First-principles data

compound; symmetry; system; functional; result; measured
tetragonal Ta2Se; #129; -; r2SCAN+D3(BJ); "cell parameter a 3.364 Å; c lattice constant 9.907 Å; crystal density 13.06 g/cc; ⟨dNN⟩ 2.718 Å; smallest first-neighbour distance of selenium 2.665 Å; d_max from Se to its first coordination shell 2.832 Å"; a = 3.375, c = 9.832 Å (diffraction)
KAg2VO4; I-42m; -; DFT-HSE06; "cell parameter a 5.822 Å; c lattice constant 7.470 Å; crystal density 4.850 g/cc; ⟨dNN⟩ 2.014 Å"; -
Nb3Se2Te4; P3m1; at 4 GPa; r2SCAN+rVV10; "cell parameter a 3.534 Å; c lattice constant 19.99 Å; crystal density 7.272 g/cc; ⟨dNN⟩ 2.707 Å; smallest first-neighbour distance of tellurium 2.754 Å; d_max from Te to its first coordination shell 2.769 Å"; -
trigonal BaCaZn2Ge2; #164; -; DFT-r2SCAN; "cell parameter a 4.349 Å; c lattice constant 8.926 Å; crystal density 5.150 g/cc; ⟨dNN⟩ 2.786 Å"; -
tetragonal Nb2IrPd; #123; -; DFT-r2SCAN; "cell parameter a 2.829 Å; c lattice constant 7.999 Å; crystal density 12.57 g/cc; ⟨dNN⟩ 2.790 Å"; -
NbSbP2O10; P4mm; -; DFT-r2SCAN; "cell parameter a 6.441 Å; c lattice constant 3.935 Å; crystal density 4.441 g/cc; ⟨dNN⟩ 1.626 Å; smallest first-neighbour distance of niobium 1.776 Å; d_max from Nb to its first coordination shell 2.158 Å"; -
monoclinic Ca2Ti2SnSiO10; #5; +0.75% biaxial strain in the (010) plane; DFT-HSE06; "cell parameter a 6.837 Å; lattice parameter b 8.849 Å; c lattice constant 7.299 Å; crystal density 3.996 g/cc; ⟨dNN⟩ 1.871 Å; smallest first-neighbour distance of tin 1.914 Å"; -
alpha-PbO2; #60; -1% uniaxial strain along [100]; DFT-r2SCAN; "cell parameter a 4.995 Å; lattice parameter b 5.980 Å; c lattice constant 5.502 Å; crystal density 9.668 g/cc; ⟨dNN⟩ 2.136 Å; smallest first-neighbour distance of oxygen 2.136 Å"; "PbO2 (Pbcn): a = 4.948, b = 5.951, c = 5.497 Å (diffraction, on the paper's own axes); unstrained PbO2 (α, Pbcn): density = 9530 kg/m³"
trigonal WMoSe3Te; #156; -; r2SCAN+D3(BJ); "cell parameter a 3.352 Å; c lattice constant 26.68 Å; crystal density 8.240 g/cc; ⟨dNN⟩ 2.576 Å"; -
tetragonal ordered In0.75Ga0.25Sb; #115; -; DFT-r2SCAN; "cell parameter a 4.557 Å; c lattice constant 12.94 Å; crystal density 5.569 g/cc; ⟨dNN⟩ 2.779 Å"; -
monoclinic Cu2Ga2SeTe3; #5; -1.2% biaxial strain in the (001) plane; DFT-HSE06; "cell parameter a 13.00 Å; lattice parameter b 5.901 Å; c lattice constant 6.009 Å; crystal density 5.846 g/cc; ⟨dNN⟩ 2.495 Å; smallest first-neighbour distance of tellurium 2.570 Å"; -
MnIr; Pmma; -; DFT-PBEsol; "cell parameter a 4.150 Å; lattice parameter b 2.657 Å; c lattice constant 4.509 Å; crystal density 16.51 g/cc; ⟨dNN⟩ 2.555 Å"; -